* F6 Ga1 In1 Tl2 (space group Fm-3m, cubic): r²SCAN+rVV10, averaged at 300 K ⟨mh*⟩ 3.82 m_e
* Pd2 Th1 (space group Cmcm, orthorhombic): r2SCAN meta-GGA theoretical density 11.86 g/cm³, energy relative to competing phases 19 meV per atom, cohesion energy 5.61 eV per atom, electronic DOS g(EF) 0.30 per eV per atom
* dimethylboron chloride (100 °C): our DFT code (PBE-D3) transition state energy ETS on the oxide surface 0.15 eV, reaction energy (oxide surface) -0.37 eV, log10 selectivity towards oxide -3.60, log₁₀ of the exposure P·t required to coat the hole, in Pa·s 1.38
* Li3Sr4PdP2 (space group R3m): r2SCAN meta-GGA theoretical density 3.36 g/cm³, energy relative to competing phases 41 meV per atom, cohesion energy 3.07 eV per atom, electronic DOS g(EF) 0.23 per eV per atom
* Pt5 Sn1 (space group P-62m, hexagonal): r2SCAN meta-GGA formation energy from the elements -0.2 eV per atom
* (111)-oriented silicon with 66.7% H and 33.3% Cl surface coverage at −3% strain: DFT (PBEsol) (remark: counted from the hydrogen-terminated face) induced surface stress 0.0629 N/m
* TiN on nitride planes Al·Al·Al·Al·Al·Al·Al·Al·Al·Al·Al on GaN at −1.5% strain, In in channel plane 2: our DFT code (PBE) (remark: planes in order from the GaN) sheet concentration Ns 25.2 10¹²/cm², lowest buckling distance among the nitride planes 0.59 Å, 2D electron gas depth 3.76 Å, subband spacing 0.977 eV
* H2 O14 Pb3 W3 Zn1 (space group R-3m, rhombohedral): r2SCAN meta-GGA calculated min. direct gap 1.79 eV
* rhombohedral BiI3 (space group R-3, rhombohedral): HSE06+D3 calculated min. direct gap 3.05 eV, theoretical density 6.08 g/cm³, energy relative to competing phases -145 meV per atom [measured: smallest direct gap = 1.96 eV (single crystal, spectroscopic ellipsometry), density = 5.8 g/cm³ (hexagonal layered)]
* CuPt-ordered Ga2AsP: HSE06 hybrid DFT calculated bandgap 1.8 eV [measured: Ga2AsP (alloy, F-43m): band gap = 2.0 eV (300 K)]
* EuCo2As2 (space group I4/mmm), (001) surface: RPBE RPBE adsorption energy of H -0.21 eV, RPBE adsorption energy of N 0.09 eV, DFT-RPBE ΔΔE_ads(H − N) -0.30 eV
* Ge2 Te1 Th2 (space group I4/mmm, tetragonal): r²SCAN+rVV10 magnetization M 0.0 μB/atom
* MnCu3 (space group Pm-3m): r2SCAN meta-GGA theoretical density 8.23 g/cm³, cohesion energy 3.72 eV per atom, electronic DOS g(EF) 0.449 per eV per atom
* Ba1 S1 Se1 (space group P-1, triclinic), (11-2) slab: r²SCAN+rVV10 surface energy γ 0.3 J m⁻²
* YSnI (space group R-3m): r²SCAN+rVV10 formation energy from the elements -1.0 eV per atom
* Be1 O2 Zn1 (space group Pna21, orthorhombic): r²SCAN+rVV10 formation energy from the elements -2.3 eV per atom
* beryllium-doped BAs with a dopant concentration of 10^19.2 cm⁻³, annealed at 575 °C after growth at 725 °C, an anion share of 1 and a hydrogen partial pressure of 10^−3.5 bar: VASP (PBEsol with hybrid band edges) (remark: an upper limit) common logarithm of the compensating charge per cubic centimetre 12
* O7 Sn2 Te1 (space group C2221, orthorhombic): G0W0 from r²SCAN calculated Eg^G₀W₀ 2.77 eV
* F-Si-NH-Si(NH)-F dimer (ε = −1%): DFT (PBE) strain and steric energy 0.77 eV per dimer, ionization energy EI 5.12 eV
* beryllium-doped GaAs with a dopant concentration of 10^19.7 cm⁻³, annealed at 400 °C after growth at 900 °C, an anion share of 0.7 and a hydrogen partial pressure of 10^−1 bar: VASP (PBEsol) log10 of the free hole concentration p in cm⁻³ 19.70, supersaturation Δμ -0.720 eV
* Mg1 Nd1 Ni1 Sb2 (space group Pmm2, orthorhombic), (001) slab: learned potential, on a structure that it relaxed and DFT didn't adsorption energy of atomic hydrogen with the structure optimized and evaluated by a machine-learning potential 0.29 eV, energy of adsorption of CH3 from a machine-learning force field (MLFF) at the MLFF-relaxed geometry 0.89 eV, ΔE_ads(H) − ΔE_ads(CH3) (MLIP energies, MLIP-relaxed geometry) -0.59 eV
* Pr1 Rh1 Si1 (space group P213, cubic): r2SCAN meta-GGA theoretical density 7.08 g/cm³, energy relative to competing phases -13 meV per atom, electronic DOS g(EF) 0.29 per eV per atom
* Cu2 Ge2 Th1 (space group I4/mmm, tetragonal): r²SCAN+rVV10 theoretical density 9.66 g/cm³, energy relative to competing phases -82 meV per atom, cohesion energy 5.10 eV per atom, electronic DOS g(EF) 0.30 per eV per atom
* SmMg2Zr (space group Fm-3m): r2SCAN meta-GGA mean atomic volume 25 A^3/atom